ferroelectric orthorhombic hafnium(IV) oxide, [100], [010] shear strain component = +1.2% | HSE06 | calculated energy band gap 6.01 eV; vs measured: unstrained HfO2 (amorphous): band gap 5.7 eV (electron energy loss spectroscopy)
ordered Hf0.75Ti0.25O2 (C2/m), biaxially strained by -2.4% in the (001) plane, cell otherwise fixed | AK13 | mean high-frequency relative permittivity 4.779 | directionally averaged long-wavelength refractive index 2.186
Ca2NiCu (Amm2) | r2SCAN | volume 22.5 A^3/atom
Pb4GeS3Se2 (I4mm) | HSE06 | formation enthalpy -0.48 eV atom⁻¹
Na3LiCl3Br (P4/mmm) | BEEF-vdW (remark: doubtful: the cell and its end members may not have kept one structure) | ΔE_mix vs. Pm-3m Li4Cl3Br and Pm-3m Na4Cl3Br 21.07 meV/atom
CaNiGa6 (P4/mmm) | PBEsol | lowest q = 0 optical phonon frequency ν_opt (minus sign if imaginary) 58.36 1/cm | 300 K lattice-scattering resistivity in the basal plane 11.50 micro-ohm cm | 300 K lattice-scattering resistivity along c 23.88 micro-ohm cm | electron-phonon coupling constant λ 0.405 | electron mean free path at 300 K 10.77 nm
TeS2 (P-3m1) | r2SCAN+D3(BJ) | volume 24.3 A^3/atom
YZr2Au (P4mm), on the lattice of YZr2Ni | r2SCAN | DOS within ~0.2 eV of E_F 1.013 states/eV per atom | mean carrier speed at the Fermi energy 2.479 10⁵ m/s | isotropically averaged Drude plasma energy 3.471 eV | intraband plasma energy for polarisation parallel to the basal plane 3.621 eV | ω_p ∥ c 3.150 eV | direction-averaged ρλ 13.40 10⁻¹⁶ Ω m²
RbYO2 (P63/mmc), lattice parameters set to CsYO2 values | HSE06+BSE | refractive index at 589 nm including excitonic effects 2.017
ordered ZrMo0.5W0.5Ge2Si2 (C222) | r2SCAN | volume 16.0 A^3/atom
MgRuIrSn (F-43m) | PBEsol | elastic stiffness c44 116.3 GPa | isotropically averaged Drude plasma energy 5.815 eV | direction-averaged ρλ 11.87 10⁻¹⁶ Ω m² | Hill-averaged Poisson ratio 0.273 | polycrystalline P-wave velocity 5.229 km s⁻¹ | transverse sound velocity v_t of the polycrystalline aggregate 2.921 km s⁻¹
KRbPdO2 (C2/m) | M08-HX | calculated smallest direct gap 6.531 eV
K2SnCl6 (P-3m1) | r2SCAN | calculated energy band gap 2.99 eV
VRh2Ir (P4/mmm) | r2SCAN | DOS within ~0.2 eV of E_F 0.509 states/eV per atom | mean carrier speed at the Fermi energy 5.271 10⁵ m/s | isotropically averaged Drude plasma energy 5.628 eV | intraband plasma energy for polarisation parallel to the basal plane 5.552 eV | ω_p ∥ c 5.778 eV | direction-averaged ρλ 9.888 10⁻¹⁶ Ω m²
chalcopyrite AgTlSe2 (I-42d) | LDA | volume 27.8 A^3/atom; vs measured: AgTlSe2 (P-31m): volume 28.01 Å³/atom (diffraction)
BaLaZn2Si2 (P-3m1) | SevenNet-l3i5 (machine-learned potential) | bulk modulus B_0 56 GPa
LiSr2NS (P4/mmm) | PET-OMat-S (machine-learned potential) (remark: without LO-TO splitting) | highest optical phonon frequency at Γ 570 1/cm
Ba2Sn3O8 (C2/m), +1.5% isotropic strain within the (001) plane | HISS | calculated energy band gap 4.87 eV
ordered CaC2N2Se1.5S0.5 (P1) | HSE06 | ω_max(Γ) of the simulation cell 2124 1/cm
Zn3PCl2I (Pm) | DD-RSH-CAM | calculated energy band gap 3.65 eV
ZrPd3 (I4/mmm) | r2SCAN | formation enthalpy -0.80 eV atom⁻¹; vs measured: ZrPd3 (P63/mmc): formation enthalpy -337.6 kJ/mol (powder, direct synthesis calorimetry)
SnGeSi4 (I-4m2) | PBEsol on HSE06 bands + SOC | μ_e along c at 300 K 60.57 cm²/(V s) | electron mobility perpendicular to the strained plane at 300 K 60.57 cm²/(V s) | in-plane (ab) hole mobility at 300 K 5107 cm²/(V s) | μ_h (strain-plane average, 300 K) 5107 cm²/(V s)
HfIrCu (Cmcm) | PET-MAD-S 1.6 (machine-learned potential) | formation enthalpy -0.65 eV atom⁻¹
Na2Hf2O5 (C2/m), under uniaxial strain of +1.5% in the [100] direction | HSE06 | calculated energy band gap 5.05 eV
BiCuO4 (Cmmm), +0.5% isotropic strain within the (001) plane | r2SCAN | lowest q = 0 optical phonon frequency ν_opt (minus sign if imaginary) 125.0 1/cm
SrC2-II (C2/c) | PBEsol | volume 18.6 A^3/atom; vs measured: volume 19.25 Å³/atom (diffraction)
TiZn3 (P63/mmc) | TPSS | DOS within ~0.2 eV of E_F 0.477 states/eV per atom
rhombohedral Bi (R-3m), +1.6% biaxial strain in the (11-20) plane, other dimensions held | HSE12 | calculated energy band gap 0.00 eV; vs measured: unstrained Bi (R-3m): smallest direct gap 0.01 eV (semimetal, gap at L point, approximate)
WMo2 (Fmmm) | PET-OMat-S (machine-learned potential) | ω_max(Γ) of the simulation cell 261.2 1/cm
AgTaCl6 (R-3), pressure: 1.5 GPa | HSE06 | unit-cell edge length a 6.268 Å | c-axis length 17.30 Å | volumetric mass density 4.245 g/cm³ | average nearest-neighbor distance 2.397 Å | minimum first-shell coordination distance d_min of Cl 2.348 Å | maximum distance from Cl to its first-shell neighbors 2.348 Å
AcAg2BSe3S (P1) | HSE06 (remark: doubtful) | ΔE_mix vs. I222 AcAg2BS4 and I222 AcAg2BSe4 3.402 meV/atom
Sn3Pb5 (P-43m) | PBEsol | formation enthalpy 0.22 eV atom⁻¹